HSE06 hybrid DFT gives Ba4Cu2Au (No. 1) (P1 atomic arrangement) a density of states within about 0.4 eV of the Fermi energy of 0.659 states/eV per atom. HSE06 hybrid DFT gives Zn3SeTe2 (No. 21) (ε_biax = +1.5% in the (001) plane, all other strains zero) a calculated min. direct gap of 1.026 eV, a reciprocal of the direction-averaged inverse hole effective mass of 0.310 m_e, a strain energy of 3.799 meV atom⁻¹ and a ⟨σ∥⟩ (tension positive) of 1.788 GPa. DFT (PBEsol) predicts that Be3HgSe4 (No. 215) has a reciprocal of the direction-averaged inverse hole effective mass of 0.361 m_e, a Voigt–Reuss–Hill shear modulus of 33.71 GPa, an E_Hill of 87.36 GPa, an elastic stiffness c11 of 104.6 GPa and an elastic stiffness c12 of 54.59 GPa. DFT (PBEsol) gives WTaMoRu5 (Cm) a density of states within about 0.2 eV of the Fermi energy of 0.897 states/eV per atom. HSE06 hybrid DFT gives rock-salt ScSe (Fm-3m) (-3% biaxial strain in the (111) plane) a density of states within about 0.2 eV of the Fermi energy of 0.418 states/eV per atom, an average vF of 8.676 10⁵ m/s, a strain energy of 13.04 meV atom⁻¹ and a ⟨σ∥⟩ (tension positive) of -3.031 GPa. DFT (PBEsol) predicts that ScFeSb (P63mc) (spins ferromagnetic) has an E_f of -0.49 eV per atom. HSE06 hybrid DFT gives KBaHgSb (No. 216) a calculated energy band gap of 1.26 eV. DFT (PBEsol) gives double perovskite LiLa2TaO6 an E_f of -3.19 eV per atom. HSE06 hybrid DFT gives CrCo4Ga3 (P4/mmm) (at 4 GPa) a total magnetic moment per atom of 0.69 μB/atom. In experiments on CoCr0.25Ga0.75 (alloy) at ambient pressure, the saturation moment per atom is 0.35 μB (0 K, quenched, bulk magnetic measurements). DFT (PBEsol) predicts that TaNi2Al3 (No. 123) has a density of states within about 0.2 eV of the Fermi energy of 0.384 states/eV per atom. DFT-LDA predicts that ZrNb6C2N5 (No. 44) has a density of states within about 0.4 eV of the Fermi energy of 0.425 states/eV per atom. EAM (force field) gives Co2Cu3Al4 (No. 47) (remark: without LO-TO splitting) a highest optical phonon frequency at Γ of 338 1/cm. GFN1-xTB (tight binding) predicts that guanajuatite (bismuth selenide) (under uniaxial strain of -1.5% in the [010] direction) (remark: doubtful: it relaxed to a cell whose proportions differ from the given one's by over 8%) has a volume of 25.0 A^3/atom. As measured, unstrained Bi2Se3 (Pnma) has a volume of 28.11 Å³/atom (diffraction). DFT (PBEsol) predicts that YScZnIn (P-43m) has an E_f of -0.44 eV per atom. r2SCAN meta-GGA predicts that Ti4N3 (No. 139) has a unit-cell parameter a of 4.215 Å, a lattice constant c of 8.513 Å, a mass density of 5.128 g/cc and an average distance from each atom to its closest neighbor of 2.064 Å. r²SCAN+rVV10 predicts that Cs4MgCdGe2 (C2/m) has a calculated min. direct gap of 0.431 eV. vdW-DF gives gallium(II) sulfide (No. 166) ((10-10) in-plane biaxial strain of -1%) a reciprocal of the direction-averaged inverse hole effective mass of 0.479 m_e. DFT (PBEsol) gives FeCo4Zn2Sn (No. 123) a Voigt–Reuss–Hill shear modulus of 74.66 GPa, an E_Hill of 197.9 GPa, an elastic stiffness c11 of 327.8 GPa, an elastic stiffness c12 of 73.86 GPa, an elastic stiffness c13 of 170.4 GPa and an elastic stiffness c33 of 218.1 GPa. r2SCAN meta-GGA predicts that In4AlN5 (No. 8) ((001) in-plane biaxial strain of -1%) has a strain energy of 2.083 meV atom⁻¹ and a ⟨σ∥⟩ (tension positive) of -2.179 GPa. DFT (PBEsol) predicts that FeB-type hafnium monosilicide has a bulk modulus B of 160 GPa. WC predicts that KRhGeS4 (Imma) has an E_f of -0.51 eV per atom. r2SCAN meta-GGA gives Ba2NiP2 (No. 139) (under 1 GPa) a volume of 31.0 A^3/atom. MS-B86bl gives Au4B (No. 166) a density of states within about 0.2 eV of the Fermi energy of 0.332 states/eV per atom. MN15 predicts that wurtzite GaAs (P63mc) (+3% biaxial strain in the (11-20) plane, other dimensions held) has a calculated min. direct gap of 1.977 eV. In the lab, unstrained GaAs (F-43m) shows a band gap of 1.4 eV (300 K). DFT (PBEsol) predicts that K3MnCl5 (No. 140) (AFM, alternating (101) planes) has a volume of 27.4 A^3/atom. DFT (PBEsol) predicts that Na2InGaSe4 (No. 38) (remark: without LO-TO splitting) has a highest optical phonon frequency at Γ of 256 1/cm. HSEsol predicts that Sn5STe4 (No. 160) has a calculated energy band gap of 0.00 eV. DFT (PBEsol) gives In2Ga2P3Sb (No. 8) ((010) in-plane biaxial strain of +3%) a distance from indium to the furthest atom in its first coordination sphere of 2.760 Å and a strain perpendicular to the (010) plane of -2.097 %. HSE06+D3 gives C14H12Cl6Si2 (No. 2) ((001) in-plane biaxial strain of +0.5%) a calculated energy band gap of 5.22 eV. rev-vdW-DF2 predicts that TiMnTe4 (C2/m) (-0.8% biaxial strain in the (100) plane) has a calculated energy band gap of 0.00 eV. DFT (PBEsol) predicts that Hg2Pt2Ga (No. 71) has an E_f of -0.23 eV per atom. r2SCAN meta-GGA predicts that Mg2AlNbO6 (No. 225) has a volume of 10.8 A^3/atom.